Simulation summary

Crystal	Symmetry	Case	Functional	Remark	Result	expt.
lanthanum hexaboride (LaB₆)	Pm3̄m	-	SevenNet-l3i5 (machine-learned potential)	-	average volume per atom 10 A^3/atom	volume = 10.26 Å³/atom (diffraction)
Sn₂Ni₃Pt₃	P4̄m2	using the Pt₃Ni₃Pb₂ cell parameters	vdW-DF-C09	doubtful	near-Fermi-level density of states (DOS, window half-width ≈ 0.2 eV) 0.423 states/eV per atom	-
ZrHfN₂O	Cm	+1.5% biaxial strain parallel to (010)	DFT-r2SCAN	-	calculated smallest valence-to-conduction band gap at the same k-point 2.373 eV	-
NbSSe	P3̄m1	P3̄m1 configuration, 15% heteroatomic pairs	PBE+D3(BJ)	-	total energy with respect to the P6̄m2 configuration with 30% unlike-atom pairs 1.383 meV atom⁻¹	-
Al₆Cu₂Mo₂Ta	Cm	-	PET-OMat-S (machine-learned potential)	-	G_Hill 59.29 GPa; Young's modulus (Voigt–Reuss–Hill average) 155.4 GPa; ν_H 0.310; polycrystalline longitudinal sound velocity 5.687 km s⁻¹; aggregate shear-wave velocity V_S 2.982 km s⁻¹; Debye temperature (elastic) 402.8 K	-
4H-silicon carbide	P6₃mc	-	SevenNet-l3i5+D3(BJ) (machine-learned potential)	-	total energy with respect to the R3m structure 1.26 meV atom⁻¹	-
SiGe₅N₈	Pm	uniaxial strain ∥ [001]: +0.75%	PET-OMat-S (machine-learned potential)	-	average volume per atom 12 A^3/atom	-
ReMo₃S₈	Pmm2	-	rev-vdW-DF2	-	average volume per atom 18 A^3/atom	-
CoIn₂Ag₃O₆	C2/m	using the Na₃In₂CoO₆ cell parameters	DFT-r2SCAN	-	mean nearest-neighbor separation 2.077 Å; Ag-site bond length averaged over the 6 nearest neighbours 2.452 Å	-
Ga₆P₅As	P4̄m2	under uniaxial strain of +1% in the [100] direction, other dimensions fixed	PET-MAD-S 1.6 (machine-learned potential)	-	strain energy 0.918 meV atom⁻¹; σ (uniaxial, tension positive) 1.425 GPa	-
TiCoAl2	I4/mmm	-	r2SCAN+rVV10	-	magnetization M 0.4 μB/atom	-
cryolite-type LuNa₃F₆	-	-	DFT-PBE	doubtful	direction-averaged hole mass m_h (harmonic mean) 4.934 mₑ	-
WTeO₆	P2₁/c	-	DFT-PBEsol	-	total energy with respect to the P4mm structure -38.56 meV atom⁻¹	-
α-quartz silica	-	-	MACE-MPA-0 (machine-learned potential)	-	total energy with respect to the I4̄m2 structure -18.87 meV atom⁻¹	-
SnHf₂GeO₈	Immm	-1.6% biaxial strain parallel to (001)	MACE-MPA-0 (machine-learned potential)	-	strain energy 10.36 meV atom⁻¹; avg. in-plane stress (+ = tension) -9.005 GPa	-
SiGe	P6̄m2	-1% biaxial strain parallel to (101̄0)	MS2	-	calculated band gap E_g 0.6 eV	Si0.5Ge0.5 (alloy, amorphous): optical gap = 1.43 eV (film, hydrogenated a-Si,Ge:H, about 50 at.% Ge, magnetron sputtered, Tauc plot)
CoNi2Al3	P4/mmm	+6.75% shear strain between [100] and [001]	DFT-PBEsol	-	mean nearest-neighbor separation 2.415 Å; distance from nickel to the closest atom in its first coordination shell 2.419 Å; longest Ni–X distance (X = first-shell neighbor) 2.544 Å	-
ZrWGe₂Si₂	Amm2	-	DFT (LDA)	-	average volume per atom 15 A^3/atom	-
molybdenum (Mo)	Im3̄m	-	revPBE	-	c44 100.5 GPa	C44 = 110 GPa (bcc)
Lu2O2S	P-3m1	-	MACE-MPA-0 (machine-learned potential)	-	average volume per atom 15 A^3/atom	-
Sr2PtTeO6	I4/m	-0.75% biaxial strain in the (100) plane	DFT-PBE	-	c lattice constant 8.308 Å; ρ 7.151 g/cc; mean nearest-neighbor separation 2.178 Å; distance from platinum to the closest atom in its first coordination shell 2.065 Å; longest Pt–X distance (X = first-shell neighbor) 2.074 Å; ε_⊥ (normal to the (100) plane) 0.830 %	-
SnGe	I4̄m2	P = 2 GPa	GFN1-xTB (tight binding)	-	average volume per atom 20 A^3/atom	-
Al₂CS	R3m	-	DFT-PBE	-	lowest ω_opt(Γ) (< 0 if imaginary) 147.6 cm^-1; average electronic part of the relative permittivity 7.014; n_avg (long-wavelength limit, mean over directions) 2.648	-
Au₅Sr	P6/mmm	-	DFT-PBEsol	-	average volume per atom 21 A^3/atom	volume = 21.10 Å³/atom (diffraction)
W3MoGe3Si5	Cm	-	DFT-PBE	-	near-Fermi-level density of states (DOS, window half-width ≈ 0.4 eV) 0.183 states/eV per atom	-
Zn₂Mg₃O₅	R3̄m	-3% biaxial strain parallel to (0001)	rigid-ion Morse (force field)	-	strain energy 20.65 meV atom⁻¹; avg. in-plane stress (+ = tension) -12.44 GPa	-
NbHf₃O₈	Amm2	uniaxial strain ∥ [010]: -2%	DFT-PBEsol	-	average volume per atom 11 A^3/atom	-
In5Sc3N8	P-4	-	DFT (LDA)	doubtful: it includes the strain energy of another functional's geometry	energy relative to the Cmm2 ordering 1.288 meV atom⁻¹	-
Cd₆S₅Se	P4̄m2	-	PBE+D3(BJ)	-	average volume per atom 26 A^3/atom	-
Al₂Mo	Fm3̄m	-	PET-OMat-S (machine-learned potential)	-	E_f 0.4 eV atom⁻¹	-
zirconium nitride (ZrN)	P6₃/mmc	relaxed from P63mc	DFT-PBEsol	-	E_f -1.6 eV atom⁻¹	ZrN (Fm-3m): formation enthalpy = -1.8928 eV/atom (298.15 K)
Cd₃S₂Se	I4̄m2	-	PBE+D3(BJ)	-	E_f -0.7 eV atom⁻¹	-